DFT results

Cd3Zn2STe4 [R3m] by PBEsol → minimum optical phonon frequency ω_min at the Γ point (imaginary modes negative) 22.30 cm⁻¹, directionally averaged lattice thermal conductivity κL at 300 K 3.665 W/mK, in-plane (⊥ c) lattice thermal conductivity at 300 K 4.137 W/mK, mean κ_lat of the monoisotopic crystal at T = 300 K 3.725 W/mK
BeAg2GeS4 [I-42m], on the lattice of BeAg2SnS4 by DD-r2SCANH+SOC → theoretical lowest direct band-gap energy E_dir 2.003 eV
A7 elemental antimony, -1% biaxial strain in the (11-20) plane by r2SCAN → strain component in the direction normal to (11-20) 0.536 %
AlB2N2P [I-4m2] by PBEsol → V/N 9.3 Å³/atom
orthorhombic LaGaO3 [Pnma], -0.75% biaxial strain in the (001) plane by HISS → theoretical lowest direct band-gap energy E_dir 6.406 eV [experimental value: unstrained LaGaO3 (orthorhombic perovskite, Pnma): band gap = 4.4 eV]
cubic aluminium nitride [F-43m], +1.5% uniaxial strain along [001] by evGW@r2SCAN → theoretical lowest direct band-gap energy E_dir 6.692 eV [experimental value: AlN (F-43m): smallest direct gap = 5.93 eV (film, spectroscopic ellipsometry)]
lutetium cobalt iridium germanide LuCoIrGe2 [I-4m2], on the lattice of LaCoIrGe2 by PBEsol → density of electronic states g(E) within roughly 0.2 eV on either side of the Fermi level 0.485 states/eV per atom
Na2LiInBr2Cl4 [P1] by PBEsol → minimum optical phonon frequency ω_min at the Γ point (imaginary modes negative) 50.79 cm⁻¹, ⟨ε∞⟩ 2.902, n∞ (orientational average) 1.703
InAg2Sb [R-3m] by MS0 → V/N 21.7 Å³/atom
Gd3As2Bi [P-3m1] by r2SCAN → elastic constant C13 49.53 GPa, elastic constant C33 115.1 GPa, elastic constant C44 59.33 GPa, largest on-site spin moment 7.060 μB, Voigt-Reuss-Hill Poisson ratio ν_VRH 0.239, speed of sound (longitudinal, polycrystalline) 3.939 km/s
scandium indium zinc selenide ScInZnSe3 [Cmcm], +2% biaxial strain in the (010) plane, other dimensions held by r2SCAN → avg. NN distance rNN 2.648 Å, minimum first-shell distance around Se 2.428 Å, maximum distance from Se to its first-shell neighbors 2.829 Å
ordered Cs0.5Rb0.5Br [P4/mmm], on the lattice of CsRbCl2 by r2SCAN → avg. NN distance rNN 3.471 Å, avg. NN distance at the Br site (14 neighbors) 3.731 Å
ZnPbAsSb [Cc] by PET-MAD-S 1.6 (machine-learned potential) → minimum optical phonon frequency ω_min at the Γ point (imaginary modes negative) 46.85 cm⁻¹
zirconium niobium tungsten germanide ZrNbW2Ge2 [P4mm] by PET-OMAD-S (machine-learned potential) → minimum optical phonon frequency ω_min at the Γ point (imaginary modes negative) 89.31 cm⁻¹
monoclinic zirconium oxide by r2SCAN → εs 20.1 [experimental value: static permittivity = 25 (monoclinic)]
PdCoO2 delafossite by HSE06 → density of electronic states g(E) within roughly 0.2 eV on either side of the Fermi level 0.073 states/eV per atom